Calculations on tetragonal HfZrO4 [P-4m2] with PBE yield a lattice constant a of 3.606 Å, a lattice constant c of 5.255 Å, a density of 8.112 g/cm³, a mean distance to the nearest neighbour of 2.072 Å and a mean distance from Zr to its 4 nearest neighbours of 2.077 Å.
Calculations on rhombohedral NbSiC2(11-20) surface [R3m] (9.6 Å film) with optB88-vdW yield a work function of 4.30 eV.
With SevenNet-0 (machine-learned potential), we obtain for monoclinic SnGe3F8 [C2] a shear modulus (Hill average) of 5.84 GPa, a Young's modulus (Hill average) of 14.66 GPa, a highest zone-centre vibration of the computed cell of 486.5 cm⁻¹, an energy of mixing from SnF2 and GeF2 in the P41212 structure of -9.663 meV/atom, a Poisson's ratio (Hill average) of 0.255 and a longitudinal speed of sound in a polycrystal of 2.152 km/s.
Calculations on CsCl-type AgLi [Pm-3m] with AM05 yield a volume of 15.0 Å³/atom. Experimentally, it has a volume of 15.90 Å³/atom (diffraction).
Calculations on Bi on the Te site (Bi_Te) (site 2 of 3) in monoclinic TiPtSTe3 [Pm] (1 in 12) with PBE+D3(BJ) yield a density of states within about 0.4 eV of the Fermi level of 0.293 states/eV per atom.
Calculations on B on the N site (B_N) (next to 6 Zr) in trigonal Zr2NbN3 [P-3m1] (1 in 12) with PBE (remark: doubtful: it includes the strain energy of another functional's geometry) yield a substitution energy of 2.58 eV.
With SevenNet-l3i5+D3(BJ) (machine-learned potential), we obtain for P on the Te site (P_Te) in a sheet of BiSbSe2Te (1 in 7) a substitution energy of 0.49 eV.
Calculations on rhombohedral PbSn [R-3m] with PBEsol yield a density of states within about 0.2 eV of the Fermi level of 0.523 states/eV per atom and a mean Fermi velocity of 13.29 10⁵ m/s.
With SevenNet-0 (machine-learned potential), we obtain for PdCrSb2 [P-3m1] a bulk modulus of 99 GPa.
With rev-vdW-DF2, we obtain for a two-dimensional (2D) nanosheet of 1T-HfSe2 [P-3m1] (4 layers) a hole mass (harmonic mean over directions) of 0.183 m_e.
With PET-OMat-S (machine-learned potential), we obtain for orthorhombic Co3Cu2AgSn2 [Pmm2] a shear modulus (Hill average) of 40.68 GPa, a Young's modulus (Hill average) of 109.3 GPa, a highest zone-centre vibration of the computed cell of 229.2 cm⁻¹, an energy of mixing from Co3Cu3Sn2 and Co3Ag3Sn2 in the Pmm2 structure of 5.323 meV/atom, a Poisson's ratio (Hill average) of 0.343 and a longitudinal speed of sound in a polycrystal of 4.262 km/s.
With PBE, we obtain for the (100) surface of rutile WO2 [P42/mnm] (10.0 Å film) a mean distance to the nearest neighbour of 1.945 Å, a distance between the film's outermost nuclei of 10.12 Å and a shortest distance between two atoms of 1.886 Å.